1. ordered Al0.75Ga0.25N (Pm-3m): GW (G₀W₀@PBE) theoretical band gap 3.3 eV [experiment: Al0.75Ga0.25N (alloy, wurtzite, P63mc): band gap 5.25 eV (film, 300 K, deep-UV photoluminescence)]
2. double perovskite Ba2ScNbO6, La substitutional on Ba, 1/6 substitution: WC (remark: doubtful: it includes the strain energy of another functional's geometry) substitutional energy 0.2 eV
3. Al2 Co1 Cu1, film with its surfaces parallel to the (110) planes, ~10 Å thick: PBEsol electron work function 4.8 eV
4. dichromium carbide(10-10) (P-3m1), 9.7-Å-thick slab: PBE (remark: doubtful) electron work function 3.3 eV
5. L12 Pd3Au (Pm-3m), (111) surface, 6.8 Å film: PBEsol mean nearest-neighbour distance 2.762 Å, vertical distance between the film's topmost and bottommost nuclei 4.677 Å, shortest interatomic distance d_min 2.759 Å
6. silicon(IV) oxide(110) (C2221), 13.2-Å-thick slab: SCAN theoretical Eg^dir 2.276 eV [experiment: bulk SiO2 (P42/mnm): optical gap 8.75 eV (single crystal, 290 K, optical absorption threshold)]
7. ditantalum carbide, film with its surfaces parallel to the (10-10) planes, ~8 Å thick, outermost Ta replaced by W: PBE electron work function 4.0 eV
8. ordered Sn0.5Ge0.5 (P3m1), Mn substitutional on Sn (site 3 of 4), 1/16 substitution: r²SCAN (remark: doubtful) substitutional energy 0.7 eV
9. Li2CuO2 (Immm), (010) surface, 3.7 Å film: MACE-MPA-0 (machine-learned potential) specific surface energy 0.7 J/m^2
10. Cd1 Se1 Te1 Zn1 (R3m), Al substitutional on Zn, doped with 25% aluminum: PBE (remark: doubtful) total magnetic moment per cell 0.141 μ_B, highest spin magnetic moment among all atomic sites 0.013 μ_B
11. Hf2Zr2TiN5 (R3m), Pb substituting for Hf (site 2 of 2), 1 in 8: r2SCAN+rVV10 N(E) within ~0.4 eV of EF 0.305 states/eV per atom
12. alpha-cadmium(II) sulfate(100), 6.5-Å-thick slab: PBEsol theoretical band gap 3.0 eV
13. Ga2 N1 P1(11-20) (P3m1), 7.1-Å-thick slab: CHGNet 0.3.0 (machine-learned potential) specific surface energy 0.2 J/m^2
14. Mo1 Nb1 S8 W2 (Pmm2): r2SCAN+D3(BJ) N(E) within ~0.4 eV of EF 0.213 states/eV per atom
15. titanium(II) selenide(010) (Pnma), 5.1-Å-thick slab: PBE (remark: doubtful: it includes the strain energy of another functional's geometry) specific surface energy 1.0 J/m^2
16. Al1 As1 In2 P2 (P3m1), Zn substitutional on Al, ε_biaxial = +1.5%, strain plane (0001) in the ordered-cell basis, doping level 1/4: PET-OMat-S (machine-learned potential) substitutional energy 1.0 eV